Calculated properties

Within PET-MAD-S 1.6 (machine-learned potential), W3MoO12 [Pmm2] is found to have an average volume per atom of 14.0 Å³/atom. Within PBEsol, GST-124 (GeSb2Te4) [I-4m2] is found to have a theoretical density of 6.393 g cm⁻³, a nearest-neighbor distance averaged over all atoms of 2.966 angstrom, a lattice parameter along the a axis of 6.014 angstrom, a cell length c of 11.87 angstrom and a mean distance d_avg of the 6 nearest atoms from the Ge site of 2.975 angstrom. As measured, GeSb2Te4 (stable, layered, R-3m) has a density of 6.467 g/cm³ (calculated from lattice parameters). Within PBE+U, Eu3GeSi [Cmmm] is found to have an E_form of -0.47 eV/atom. V8NiAg2Cu [P4/mmm] was studied in PBE, where its lattice parameter along the a axis equals 2.569 angstrom and its cell length c equals 25.09 angstrom. HgZnSSe [R3m] (+2% biaxial strain in the (0001) plane) was studied in PBE, where its lowest optical phonon frequency at Γ (imaginary shown as negative) equals 35.16 1/cm. Ge3Si5 [P3m1] (-1% biaxial strain in the (0001) plane) was studied in GW (G₀W₀@PBE), where its calculated band gap equals 0.81 eV. Within HSE06@PBE, KCa4AsO3 [P-6m2] (-1% biaxial strain in the (10-10) plane) is found to have a calculated band gap of 2.02 eV. TiTa3Co8 [P3m1] was studied in MACE-MPA-0 (machine-learned potential), where its E_form equals -0.25 eV/atom. rutile cobaltous fluoride (-4.5% biaxial strain in the (001) plane) was studied in PBE, where its magnetization M equals 0.00 μ_B/atom. Within HSEsol, a sheet of GeSe (-3% biaxial strain in its plane) is found to have an electron affinity of 3.24 eV. MgInGaO4 [Imma] was studied in MACE-MPA-0 (machine-learned potential), where its E_form equals -2.13 eV/atom. HgCdSTe [R3m] was studied in SevenNet-0 (machine-learned potential) (remark: without LO-TO splitting), where its highest Γ-point phonon frequency equals 227 1/cm. MgZnW2O8 [P2] (+1.2% uniaxial strain along [001]) was studied in PBEsol, where its lattice parameter along the a axis equals 4.665 angstrom, its cell length b equals 5.678 angstrom, its cell length c equals 4.989 angstrom, its theoretical density equals 7.356 g cm⁻³, its nearest-neighbor distance averaged over all atoms equals 1.884 angstrom and its smallest first-neighbour distance of zinc equals 2.029 angstrom. Within PBE+D3(BJ), HfPtSSe3 [P3m1] (+1.5% shear strain between [11-20] and [0001]) is found to have a calculated band gap of 0.00 eV. InGaCuO4 [R3m] (-1.5% uniaxial strain along [11-20]) was studied in PBEsol, where its electronic density of states near the Fermi level (within about 0.2 eV) equals 0.348 states/eV per atom, its spin polarization ratio near the Fermi energy equals -82.35 % and its maximum site-projected spin moment equals 0.592 μ_B. Within PBEsol, Pt2IrAg [C2/m] is found to have a mean distance d_avg of the 12 nearest atoms from the Pt site of 2.775 angstrom. Within PBE, W4Se7Te [P3m1] (-4.5% biaxial strain in the (0001) plane, other dimensions held) is found to have a CBM effective mass of 0.35 m_e. MgZn3O4 [P-4m2] (+1.5% uniaxial strain along [110]) was studied in MACE-MPA-0 (machine-learned potential) (remark: without LO-TO splitting), where its highest Γ-point phonon frequency equals 563 1/cm. Within MACE-MPA-0 (machine-learned potential), Ga5P2As3 [I-4m2] (-2.4% biaxial strain in the (001) plane) is found to have a strain energy of 9.042 meV per atom and an average in-plane stress (σxx + σyy)/2 (tensile > 0) of -2.671 GPa. WMoTiSi3 [Amm2] was studied in PBEsol, where its electronic density of states near the Fermi level (within about 0.2 eV) equals 0.159 states/eV per atom. Hf2VCN2 [Imm2] (-4.5% biaxial strain in the (010) plane, other dimensions held) was studied in WC (remark: not the ground state; doubtful), where its calculated band gap equals 0.00 eV. Within LDA, disilver sulfide (Ag2S) [Cmcm] is found to have an average volume per atom of 18.3 Å³/atom. In experiments on Ag2S (P21/c), the volume is 17.97 Å³/atom (diffraction). scandium(III) nitride (ScN) [P63/mmc] (+1.5% biaxial strain in the (0001) plane, other dimensions held) was studied in PBE, where its orientationally averaged effective hole mass (harmonic average) equals 0.349 m_e, its strain energy equals 6.491 meV per atom and its average in-plane stress (σxx + σyy)/2 (tensile > 0) equals 5.130 GPa. MgZnO2 [Cm] (+1.5% uniaxial strain along [100]) was studied in GLLB-SC, where its CBM effective mass equals 0.35 m_e. RuCoNi2Si8 [Cmmm] was studied in PET-OMat-S (machine-learned potential), where its incompressibility equals 160 GPa. delta-dinickel silicide (-1.5% biaxial strain in the (001) plane) was studied in PBEsol, where its lattice parameter along the a axis equals 4.841 angstrom, its cell length b equals 3.645 angstrom, its cell length c equals 7.111 angstrom, its theoretical density equals 7.701 g cm⁻³, its nearest-neighbor distance averaged over all atoms equals 2.287 angstrom and its smallest first-neighbour distance of silicon equals 2.283 angstrom. Experimentally, Ni2Si (Pnma) has a = 5.007 Å (powder XRD at room temperature, on the paper's own axes). Experimentally, unstrained Ni2Si (orthorhombic, Pnma) has a density of 7.4 g/cm³ (298 K). Sn3Si3N8 [Pm] (+2.4% biaxial strain in the (010) plane) was studied in PET-OMat-S (machine-learned potential), where its average volume per atom equals 14.1 Å³/atom. Within PBEsol, strontium dioxide (SrO2) [Cmcm] is found to have an average volume per atom of 17.1 Å³/atom. Measurements on SrO2 (I4/mmm) find a volume of 13.76 Å³/atom (diffraction). Cs2AgBiIBr5 [I4mm] (at 6 GPa) was studied in PBEsol, where its orientationally averaged effective hole mass (harmonic average) equals 0.248 m_e. AuAgHg2 [Pmm2] (-1.5% biaxial strain in the (001) plane) was studied in r2SCAN, where its density of states at the Fermi level equals 0.312 states/eV per atom. Within LDA, SnGeN2 [P-6m2] is found to have an electronic density of states near the Fermi level (within about 0.2 eV) of 0.521 states/eV per atom. Within PBE+D3(BJ), WSTe [Cm] is found to have a smallest first-neighbour distance of sulfur of 2.391 angstrom and a distance from sulfur to the furthest atom in its first coordination sphere of 2.440 angstrom.